First-principles data

[MS0] TiPS (space group Immm): E_f = -1.1 eV per atom
[PBEsol] CsZnP (space group P-6m2): second-order elastic constant C13 = 9.76 GPa, second-order elastic constant C33 = 63.08 GPa, second-order elastic constant C44 = 15.45 GPa, ν_VRH = 0.232, polycrystalline longitudinal sound velocity = 3.940 km/s, polycrystalline shear wave velocity = 2.327 km/s
[LDA] monoclinic ordered Ga0.5Al0.5P0.75Sb0.25 (space group Cm): hole eff. mass (directional harmonic avg.) = 0.217 m_0
[PET-OMAD-S (machine-learned potential)] Al4NAs3 (space group Amm2), +3% biaxial strain in the (010) plane, other dimensions held: lowest Γ-point phonon frequency excluding acoustic modes (imaginary reported as negative) = -123.9 cm-1
[r²SCAN] hexagonal Ti4GePN2 (space group P-6m2), on the lattice of V4GePN2: electrical resistivity at 300 K = 20 micro-ohm cm
[PET-OMat-S (machine-learned potential)] trigonal CuNiSb2 (space group P-3m1) (remark: without LO-TO splitting): highest phonon wavenumber at q = 0 (without LO–TO splitting) = 223 cm-1
[PBEsol] orthorhombic InZnScO4 (space group Imma): K0 = 155 GPa
[r²SCAN] Heusler InPd2Sc: D_calc = 8.885 g/cm3, avg. NN distance rNN = 2.828 Å, unit-cell parameter a = 6.531 Å, mean distance between the scandium site and the 8 closest atoms = 2.828 Å
[LDA] tetragonal BaPbO3 (space group I4/mcm): V/N = 16 Å³ per atom; vs experiment: BaPbO3 (C2/m): volume 15.47 Å³/atom (diffraction)
[HSE06] NaLaSeS (space group C2/m) (remark: doubtful: it includes the strain energy of another functional's geometry): alloy formation enthalpy from the R-3m parent compounds NaLaSe2 and NaLaS2 = 6.009 meV per atom
[Stillinger-Weber (force field)] orthorhombic ordered Cd0.75Zn0.25Se (space group Amm2), +2.4% shear strain between [010] and [100]: strain energy = 1.211 meV per atom, shear stress τ = 0.612 GPa
[PBEsol+DMFT] tetragonal Ag2Mn (space group P4/nmm) (remark: not the ground state): maximum long-time d-shell magnetic moment in the paramagnetic phase = 3.523 Bohr magnetons, max. instantaneous d moment = 3.679 Bohr magnetons
[PBEsol] monoclinic hafnium dioxide (space group C2/m): lowest Γ-point phonon frequency excluding acoustic modes (imaginary reported as negative) = 74.22 cm-1, κl,avg (300 K) = 9.501 W/(m K), direction-averaged lattice contribution to the thermal conductivity at 300 K with every element isotopically pure = 9.524 W/(m K); vs experiment: HfO2 (monoclinic, P21/c): thermal conductivity 1.14 W/(m K)
[vdW-DF-C09] cubic BaNaAs (space group F-43m): ν_VRH = 0.351, polycrystalline longitudinal sound velocity = 3.288 km/s, polycrystalline shear wave velocity = 1.575 km/s, elastic Debye temperature θD = 162.9 K
[LDA] cubic IrGe2 (space group Fm-3m): E_f = -0.2 eV per atom
[MACE-MPA-0 (machine-learned potential)] monoclinic C2S (space group P21/m): E_f = -3.2 eV per atom; vs experiment: Ca2SiO4 (β (larnite), P21/c): formation enthalpy -2255 kJ/mol (298.15 K)